Calculated properties

Q: What does PBEsol give for the band of the bend of GeH bonded to three Ge (4 modes per cell) at the reacting site before the step GeH3* → GeH* + H2(g) (at two bonded surface atoms (Ge-GeH3 and Ge-H)) on otherwise hydrogen-covered germanium (110) face (1.4 nm² supercell)?
A: The intensity-weighted centroid of the harmonic frequencies is 537 cm⁻¹.

Task: estimate the r²SCAN+rVV10 result for the reaction O-SiMe3* + AlMe2(OiPr) → O-AlMe(OiPr)* + SiMe4 (inhibitor's displacement; following O-H* + SiMe3(NMe2) → O-SiMe3* + HNMe2; the grafted Si is bonded to one O of the surface) on α-cristobalite SiO2(101) with 4.9 single silanols per nm² (1.63 nm² cell) (remark: not checked against measurements).
Answer: adsorption energy of the reactant before it reacts (negative values mean binding) -1.62 eV, net reaction energy including product desorption, from separated reactants to separated products -1.31 eV, reaction energy at the most stable site found, from separated reactants to separated products -1.60 eV, E$_{rxn}$ with the gaseous product still adsorbed, relative to the separated reactants -1.78 eV and energy required to desorb the gaseous product 0.46 eV

Task: estimate the RPBE result for an interstitial H atom in 2H-MoS$_2$ (2H polytype, at the measured lattice, charge 0, Cs symmetry, local vibrational mode: the 2nd highest of 3, a bend or wag of H across its bond to S).
Answer: harmonic wavenumber 576 cm⁻¹

Q: What does transition-state theory with Eckart tunneling on PBE0-D3(BJ)//ωB97X-D3(BJ) give for the MoO$_2$Cl + CH$_3$Cl abstraction channel of the gas-phase MoO$_2$Cl$_2$ + CH$_3$ reaction (remark: not checked against measurements)?
A: The log10 of the high-pressure-limit rate constant (cm³ molecule⁻¹ s⁻¹) at 100 °C is -19.3, the log10 of the high-pressure-limit rate constant (cm³ molecule⁻¹ s⁻¹) at 200 °C is -17.9, the log10 of the high-pressure-limit rate constant (cm³ molecule⁻¹ s⁻¹) at 300 °C is -17.0 and the log10 of the high-pressure-limit rate constant (cm³ molecule⁻¹ s⁻¹) at 400 °C is -16.4.

Q: What does ωB97M-V/SMD//B3LYP-D4 with 12 explicit outer waters give for H⁺ release from aqueous [Ag(NH$_2$OH)(H$_2$O)$_2$]⁺ with elimination of H$_2$O to form dissolved [Ag(NH$_2$OH)(OH)] (ligand, in any protonation state: hydroxylamine) (remark: this method missed its lab check; the method's mean absolute error on like measurements is 1.6 log units)?
A: The pKa (25 °C) is 9.4 and the ΔG°_rxn(25 °C) is 53.8 kJ/mol.

Q: What does r²SCAN-D4//ωB97X-D3(BJ) give for the gas-phase ligand exchange WCl6 + Zn(C2H5)2 → W(C2H5)Cl5 + Zn(C2H5)Cl (remark: not checked against measurements)?
A: The heat of reaction ΔH at 298 K is -52.0 kJ/mol.

Task: estimate the ωB97M-V/SMD//B3LYP-D4 with 12 explicit outer waters result for the reaction [ScCl(H$_2$O)$_7$]²⁺ + Cl⁻ ⇌ [ScCl$_2$(H$_2$O)$_5$]⁺ + 2 H$_2$O in aqueous solution (remark: this method missed its lab check; the method's mean absolute error on like measurements is 1.8 log units).
Answer: log10 of the stability constant at 25 °C 0.9 and ΔG°_rxn(25 °C) -5.0 kJ/mol

Task: estimate the r²SCAN on HSE06 geometries result for the complex formed by a vacant O site and substitutional N on the O site in HfSiO$_4$ (I4$_1$/amd, #141) (charge +2, spin 1/2, about Cs symmetry, nucleus: O with 1 Si at 1.63 Å and 2 Hf at 2.13 to 2.28 Å, 2.9 Å from the atom with the most spin, mean of 2 alike).
Answer: oxygen-17 quadrupole coupling constant (QCC) -2.95 MHz and net spin within the atom's Voronoi cell 0.012 electrons

Q: What does PBEsol give for L12 Al$_3$Sc?
A: The a-axis length is 4.071 Å.
Experiment gives it a = 4.103 Å (L12 ordered cubic, 300 K).

Task: estimate the rev-vdW-DF2 result for cyclo-[C(C(C)(CH$_2$))CCHC(CH$_3$)(O)CHCH] on Ru(10$\bar{1}$1).
Answer: net atoms-in-molecules (AIM) charge of the adsorbate -1.86 e, work function change upon adsorption at one adsorbate per 1.59 nm² -0.59 eV and highest harmonic wavenumber of the adsorbate 3022 cm⁻¹

Task: estimate the LAK on r²SCAN geometries result for an O atom (bonded to 2 In and 1 Ga; 2.79 Å from the defect) at interstitial H (charge -1; as H on metal; nearest metals In at 1.7 Å, Ga at 1.9 Å, Ga at 2.9 Å, In at 3.4 Å and In at 3.5 Å) in amorphous InGaZnO4 (remark: such values missed their lab check; a learned potential made the glass; usually not the lowest form at this charge).
Answer: ¹⁷O NMR quadrupolar coupling parameter C_Q 4.84 MHz

Task: estimate the r²SCAN-D4//ωB97X-D3(BJ) result for the gas-phase reaction Si(CH3)3(N(CH3)2) + Si(OH)(CH3)(OSiH3)2 → Si(CH3)(OSiH3)2(OSi(CH3)3) + HN(CH3)2 (second reactant: a molecular model of a silanol beside a methyl; surface modeled: a low-k organosilicate) (remark: not checked against measurements; part of the path wasn't followed, so the barrier may be higher).
Answer: enthalpy of activation at 298 K (singlet pathway, from separated reactants) 23.7 kJ/mol